Computed values

monoclinic MoReC2Te2 (space group P2/m, no. 10)
functional: SevenNet-l3i5 (machine-learned potential)
remark: doubtful: it relaxed to a cell whose proportions differ from the given one's by over 8%
shear modulus (Hill average): 43.43 GPa
Young's modulus (Hill average): 119.2 GPa

monoclinic ZnSnO3 (space group C2/m, no. 12)
functional: DFT-r2SCAN
shear modulus (Hill average): 50.78 GPa
Young's modulus (Hill average): 135.8 GPa
Poisson's ratio (Hill average): 0.337
longitudinal speed of sound in a polycrystal: 5.721 km/s
transverse speed of sound in a polycrystal: 2.835 km/s

PbGeO3 (space group Pm-3m)
functional: MACE-MPA-0 (machine-learned potential)
shear modulus (Hill average): 87.47 GPa
Young's modulus (Hill average): 224.4 GPa
elastic constant C11: 240.5 GPa
elastic constant C12: 137.9 GPa
elastic constant C44: 125.1 GPa
Poisson's ratio (Hill average): 0.283

ZrIr3B2 (space group P6/mmm)
functional: SevenNet-l3i5 (machine-learned potential)
shear modulus (Hill average): 76.92 GPa
Young's modulus (Hill average): 211.1 GPa
elastic constant C11: 377.5 GPa
elastic constant C12: 202.2 GPa
elastic constant C13: 252.6 GPa
elastic constant C33: 311.7 GPa

rhombohedral ordered In0.5Ga0.5N (space group R-3m, no. 166)
functional: DFT-PBE
shear modulus (Hill average): 54.92 GPa
Young's modulus (Hill average): 149.4 GPa
elastic constant C11: 270.8 GPa
elastic constant C12: 179.9 GPa
elastic constant C13: 80.97 GPa

SnSi5 (space group P3m1)
functional: GFN1-xTB (tight binding)
shear modulus (Hill average): 35.10 GPa
Young's modulus (Hill average): 91.30 GPa
elastic constant C11: 124.7 GPa
elastic constant C12: 52.11 GPa
elastic constant C13: 45.55 GPa
elastic constant C33: 151.9 GPa

BaSrZr2O6 (space group Pmm2)
functional: DFT-PBEsol
shear modulus (Hill average): 82.35 GPa
Young's modulus (Hill average): 209.8 GPa
Poisson's ratio (Hill average): 0.274
longitudinal speed of sound in a polycrystal: 6.750 km/s
transverse speed of sound in a polycrystal: 3.766 km/s

TiIr3O8 (space group C2/m)
functional: SevenNet-l3i5 (machine-learned potential)
shear modulus (Hill average): 70.40 GPa
Young's modulus (Hill average): 191.8 GPa

tetragonal LuNaSSe (space group I41md, no. 109)
functional: PET-MAD-S 1.6 (machine-learned potential)
shear modulus (Hill average): 39.18 GPa
Young's modulus (Hill average): 94.59 GPa
elastic constant C11: 144.4 GPa
elastic constant C12: 22.48 GPa
elastic constant C13: 19.74 GPa
elastic constant C33: 85.86 GPa

w-BN (space group P63mc)
functional: PET-MAD-S 1.6 (machine-learned potential)
shear modulus (Hill average): 376.9 GPa
Young's modulus (Hill average): 840.9 GPa
elastic constant C11: 915.5 GPa
elastic constant C12: 126.3 GPa
elastic constant C13: 43.73 GPa
elastic constant C33: 1022 GPa
experiment: BN (cubic, F-43m): shear modulus 409 GPa (isotropic average); BN (phase not stated): Young's modulus 85.91 GPa (ceramic, 296 K, hot-pressed, parallel orientation)

orthorhombic IrNiSi2 (space group Pmn21, no. 31)
functional: PET-OMat-S (machine-learned potential)
shear modulus (Hill average): 83.09 GPa
Young's modulus (Hill average): 216.9 GPa
Poisson's ratio (Hill average): 0.305
longitudinal speed of sound in a polycrystal: 5.611 km/s
transverse speed of sound in a polycrystal: 2.971 km/s
elastic Debye temperature: 414.8 K

rhombohedral Mg6ZnSe7 (space group R-3m, no. 166)
functional: MACE-MPA-0 (machine-learned potential)
shear modulus (Hill average): 37.86 GPa
Young's modulus (Hill average): 94.52 GPa
elastic constant C11: 115.3 GPa
elastic constant C12: 38.41 GPa
elastic constant C13: 34.26 GPa
elastic constant C33: 118.9 GPa

hexagonal-diamond Ge (space group P63/mmc)
functional: Tersoff (force field)
shear modulus (Hill average): 58.08 GPa
Young's modulus (Hill average): 138.8 GPa
elastic constant C11: 156.7 GPa
elastic constant C12: 39.41 GPa
elastic constant C13: 31.26 GPa
elastic constant C33: 164.9 GPa
experiment: Ge (Fd-3m): shear modulus 54.5 GPa (isotropic aggregate from single-crystal data), Young's modulus 131.6 GPa (isotropic aggregate from single-crystal elastic constants)

Sc4InN5 (space group R-3m)
functional: MACE-MPA-0 (machine-learned potential)
shear modulus (Hill average): 127.4 GPa
Young's modulus (Hill average): 310.3 GPa
elastic constant C11: 391.4 GPa
elastic constant C12: 104.0 GPa
elastic constant C13: 82.13 GPa
elastic constant C33: 337.3 GPa

Mo3SnS8 (space group P-6m2)
functional: PBE+D3(BJ)
shear modulus (Hill average): 32.46 GPa
Young's modulus (Hill average): 81.67 GPa
elastic constant C11: 198.1 GPa
elastic constant C12: 57.61 GPa
elastic constant C13: 11.45 GPa
elastic constant C33: 57.19 GPa

tetragonal Fe2Co2N (space group P4/mmm, no. 123)
functional: MACE-MPA-0 (machine-learned potential)
shear modulus (Hill average): 95.95 GPa
Young's modulus (Hill average): 249.9 GPa
elastic constant C11: 311.8 GPa
elastic constant C12: 131.8 GPa
elastic constant C13: 159.1 GPa
elastic constant C33: 393.1 GPa

trigonal Ba2CaSn3O9 (space group P-3m1, no. 164)
functional: rigid-ion Morse (force field)
shear modulus (Hill average): 90.28 GPa
Young's modulus (Hill average): 226.8 GPa
elastic constant C11: 279.2 GPa
elastic constant C12: 94.24 GPa
elastic constant C13: 93.40 GPa
elastic constant C33: 274.7 GPa

hexagonal ordered K3P0.5As0.5 (space group P-6m2, no. 187)
functional: PET-OMat-S (machine-learned potential)
shear modulus (Hill average): 5.67 GPa
Young's modulus (Hill average): 14.80 GPa
elastic constant C11: 21.16 GPa
elastic constant C12: 12.94 GPa
elastic constant C13: 4.23 GPa
elastic constant C33: 29.41 GPa

monoclinic Sc3AlO6 (space group Cm, no. 8)
functional: MACE-MPA-0+D3(BJ) (machine-learned potential)
shear modulus (Hill average): 53.49 GPa
Young's modulus (Hill average): 142.6 GPa
Poisson's ratio (Hill average): 0.333
longitudinal speed of sound in a polycrystal: 7.769 km/s
transverse speed of sound in a polycrystal: 3.892 km/s
elastic Debye temperature: 565.7 K

hexagonal NaCdP (space group P63mc, no. 186)
functional: PET-OMAD-S+D3(BJ) (machine-learned potential)
shear modulus (Hill average): 18.48 GPa
Young's modulus (Hill average): 46.77 GPa
elastic constant C11: 105.1 GPa
elastic constant C12: 36.32 GPa
elastic constant C13: 9.58 GPa
elastic constant C33: 33.92 GPa

tetragonal Fe2Co3Ag3 (space group P4mm, no. 99)
functional: EAM (force field)
shear modulus (Hill average): 49.08 GPa
Young's modulus (Hill average): 131.7 GPa
elastic constant C11: 195.5 GPa
elastic constant C12: 93.50 GPa
elastic constant C13: 126.9 GPa
elastic constant C33: 159.8 GPa

monoclinic ordered In0.25Ga0.25Al0.5As0.5Sb0.5 (space group Pm, no. 6)
functional: SevenNet-l3i5 (machine-learned potential)
shear modulus (Hill average): 21.58 GPa
Young's modulus (Hill average): 56.83 GPa
highest zone-centre vibration of the computed cell: 319.5 cm⁻¹
energy relative to the Fmm2 order: 4.896 meV/atom

rhombohedral SrPb3S2Se2 (space group R-3m, no. 166)
functional: PET-OMAD-S (machine-learned potential)
shear modulus (Hill average): 25.64 GPa
Young's modulus (Hill average): 65.50 GPa
elastic constant C11: 81.87 GPa
elastic constant C12: 26.35 GPa
elastic constant C13: 39.26 GPa
elastic constant C33: 67.69 GPa

alpha-W2C (space group P-3m1, no. 164)
functional: PET-OMAD-S (machine-learned potential)
shear modulus (Hill average): 114.5 GPa
Young's modulus (Hill average): 305.8 GPa
energy relative to the Pbcn structure: 59.62 meV/atom
Poisson's ratio (Hill average): 0.336
longitudinal speed of sound in a polycrystal: 5.218 km/s
transverse speed of sound in a polycrystal: 2.594 km/s
experiment: W2C (P-31m): Poisson's ratio 0.286 (polycrystal); W2C (hexagonal): Young's modulus 428 GPa

hexagonal RhCo (space group P-6m2, no. 187)
functional: PET-OMat-S (machine-learned potential)
shear modulus (Hill average): 107.6 GPa
Young's modulus (Hill average): 257.5 GPa
elastic constant C11: 300.8 GPa
elastic constant C12: 64.35 GPa
elastic constant C13: 57.19 GPa
elastic constant C33: 312.9 GPa

Tl2ClBr (space group R-3m)
functional: DFT-PBEsol
shear modulus (Hill average): 7.44 GPa
Young's modulus (Hill average): 20.07 GPa
elastic constant C11: 32.32 GPa
elastic constant C12: 14.46 GPa
elastic constant C13: 20.02 GPa

trigonal HfSnS4 (space group P-3m1, no. 164)
functional: PBE+D3(BJ)
shear modulus (Hill average): 25.52 GPa
Young's modulus (Hill average): 62.58 GPa
elastic constant C11: 137.2 GPa
elastic constant C12: 30.22 GPa
elastic constant C13: 10.27 GPa

trigonal ordered Sc0.5In0.5N (space group P3m1, no. 156)
functional: PET-MAD-S 1.6 (machine-learned potential)
shear modulus (Hill average): 46.95 GPa
Young's modulus (Hill average): 125.9 GPa
elastic constant C11: 220.8 GPa
elastic constant C12: 115.8 GPa
elastic constant C13: 106.5 GPa
elastic constant C33: 135.9 GPa

cubic CsRbTiCl6 (space group F-43m, no. 216)
functional: SevenNet-0 (machine-learned potential)
shear modulus (Hill average): 3.17 GPa
Young's modulus (Hill average): 8.64 GPa
elastic constant C11: 13.23 GPa
elastic constant C12: 8.91 GPa
elastic constant C44: 4.11 GPa
Poisson's ratio (Hill average): 0.361

rhombohedral Mn2Ni4CdSi (space group R-3m, no. 166)
functional: SevenNet-l3i5 (machine-learned potential)
shear modulus (Hill average): 35.17 GPa
Young's modulus (Hill average): 95.48 GPa
elastic constant C11: 214.9 GPa
elastic constant C12: 108.5 GPa
elastic constant C13: 72.52 GPa
elastic constant C33: 124.6 GPa

NbFeSb half-Heusler
functional: DFT-r2SCAN
shear modulus (Hill average): 88.80 GPa
Young's modulus (Hill average): 228.8 GPa
elastic constant C11: 342.2 GPa
elastic constant C12: 98.55 GPa
elastic constant C44: 71.72 GPa

SnGeSi2O8 (space group Pmmm)
functional: SevenNet-0 (machine-learned potential)
shear modulus (Hill average): 125.0 GPa
Young's modulus (Hill average): 318.5 GPa